We ran DFT (PBE) on orthorhombic Cs₂ZrSe₃ (space group No. 63) and found that its mean atomic volume is 39 Å³ per atom.

We ran DFT (PBEsol) on hexagonal Ni₆Ge₂P (space group No. 189) and found that its mean atomic volume is 11 Å³ per atom.

When monoclinic Li₇Pr₂C (space group No. 11) is calculated with r²SCAN+rVV10, the mean atomic volume is 23 Å³ per atom.

When triclinic Li₃Ti₃Cl₁₄ (space group No. 1) is calculated with r²SCAN+U, the mean atomic volume is 25 Å³ per atom.

When cubic AgBiTe₂ (space group No. 227) is calculated with r2SCAN meta-GGA, the mean atomic volume is 30 Å³ per atom. Experimentally, AgBiTe2 (P-3m1) has a volume of 29.89 Å³/atom (diffraction).

When monoclinic LiSbS₂ (space group No. 8) is calculated with rev-vdW-DF2, the mean atomic volume is 21 Å³ per atom.

When orthorhombic Na₂IrO₄ (space group No. 55) is calculated with r²SCAN+rVV10, the mean atomic volume is 12 Å³ per atom.

We ran r2SCAN meta-GGA on monoclinic Na₂OsTaO₆ (space group No. 12) and found that its mean atomic volume is 11 Å³ per atom.

When beta-BaZn2As2 (space group I4/mmm) is calculated with DFT (PBE), the mean atomic volume is 23 Å³ per atom. Experimentally, BaZn2As2 (Pnma) has a volume of 23.19 Å³/atom (diffraction).

When rhombohedral Ba₂Mg(BO₃)₂ (space group No. 166) is calculated with DFT (PBE), the mean atomic volume is 13 Å³ per atom. Experimentally, it has a volume of 12.38 Å³/atom (diffraction).

We ran r2SCAN meta-GGA on tetragonal CrMnAs (space group No. 129) and found that its mean atomic volume is 16 Å³ per atom.

We ran HSE06+D3 on rhombohedral CaBi₂Se₂S₂ (space group No. 166) and found that its mean atomic volume is 25 Å³ per atom.